We ran r2SCAN on Ag2PdO2 in Immm, #71 ((010) biaxial strain, ε = +1%) and found that its a-axis lattice constant is 3.044 Å, its lattice parameter b is 4.522 Å, its c-axis lattice parameter is 10.04 Å, its ρ is 8.513 g/cm3, its mean nearest-neighbour distance is 2.136 Å and its shortest Ag–neighbor distance in the first coordination shell is 2.262 Å. In experiments on Ag2PdO2 (Immm), a = 3.008 Å (X-ray powder diffraction, on the paper's own axes).
When BaNa2SiS3Se in P1, #1 is calculated with r2SCAN, the volume per atom is 24.9 A^3/atom.
When Ru3Ir in P3m1, #156 is calculated with LDA, the mean density of states in a window of roughly ±0.4 eV centred on E_F is 0.805 states/eV per atom.
We ran PBEsol on FeRh4CuGa2 in P4/mmm and found that its mean density of states in a window of roughly ±0.2 eV centred on E_F is 0.486 states/eV per atom, its spin polarization near the Fermi level is -5.89 % and its largest on-site spin moment is 3.157 μB.
When Rb2ZrBr5Cl in I4mm, #107 is calculated with HSE06, the a-axis lattice constant is 7.696 Å, the c-axis lattice parameter is 10.72 Å, the ρ is 3.644 g/cm3 and the mean nearest-neighbour distance is 2.852 Å.
When VMo7 in P4/mmm is calculated with TASK, the calculated energy gap is 0.00 eV.
We ran PBEsol on Y3AgPd2Si2Ge in Amm2 (+2% uniaxial strain along [100]) and found that its mean density of states in a window of roughly ±0.2 eV centred on E_F is 0.576 states/eV per atom, its E_strain is 2.208 meV/atom and its axial stress under uniaxial loading (tensile positive) is 1.889 GPa.
When beta-Mn-type Mo3Al2C ((110) biaxial strain, ε = +3%) is calculated with PET-MAD-S 1.6 (machine-learned potential), the volume per atom is 13.9 A^3/atom.
When Ba2BO3Br in P321, #150 is calculated with PBEsol (remark: without LO-TO splitting), the highest phonon wavenumber at q = 0 (without LO–TO splitting) is 1207 1/cm.
When InB3NP3 in Pm (at 12 GPa) is calculated with PBEsol, the volume per atom is 11.4 A^3/atom.
We ran PBEsol on Rh3Co13 in Cmm2 and found that its magnetization M is 1.39 μB/atom.
When Ac2O3 in P-3m1 (-1% biaxial strain in the (0001) plane) is calculated with HSE06 (remark: doubtful), the m_h* (harmonic average over directions) is 1.141 mₑ.
We ran PET-OMAD-S (machine-learned potential) on SnCd6S3Se4 in R3m, #160 and found that its bulk modulus B is 69 GPa.
When Sr2MgI6 in C2/m, #12 is calculated with HSE06+D3(BJ), the calculated energy gap is 4.17 eV.
When Sc3Te4 in I-43d, #220 is calculated with r2SCAN, the lowest optical phonon frequency at Γ (imaginary shown as negative) is -101.3 1/cm.
We ran r2SCAN on SbInF6 in R-3, #148 (remark: doubtful) and found that its electron effective mass is 0.61 mₑ.